DFT results

Compound; Space group; System; Method; Volume per atom [Å3/atom]; experimental value
A15 chromium metal; -; -; r²SCAN+rVV10; 11.4; Cr (Im-3m): volume 11.99 Å³/atom (diffraction)
double perovskite Ba₂CdWO₆; -; -; PBEsol; 14.4; -
ordered Mg₀.₅Cd₀.₅PtIn; P4̄m2; (001) in-plane biaxial strain of +1%; r²SCAN; 21.6; -
Na₄AuIBrCl; P2/m; +0.8% [001] uniaxial strain; PBEsol; 26.8; -
S; C2221; +1.5% biaxial strain in the (001) plane; PET-OMAD-S+D3(BJ) (machine-learned potential); 21.8; unstrained S (Fddd): volume 25.78 Å³/atom (diffraction)
K₃ScCl₆; R3̄; +1.6% [0001] uniaxial strain; HSE12; 31.3; -
Cd₅SnS₅Te; P3m1; -; MACE-MPA-0 (machine-learned potential); 22.7; -
SrScAgS₃; Cmcm; -; r²SCAN; 21.5; -
B3AlP2As2; R3m; -; PBEsol; 14.3; -
LaHBrI; R3m; at 0.5 GPa; SevenNet-l3i5+D3(BJ) (machine-learned potential); 26.9; -
Zn5S3Te2; C2; -3% uniaxial strain along [010]; Stillinger-Weber (force field); 23.2; -
MoW₂N₆; C222; -; PBEsol; 20.7; -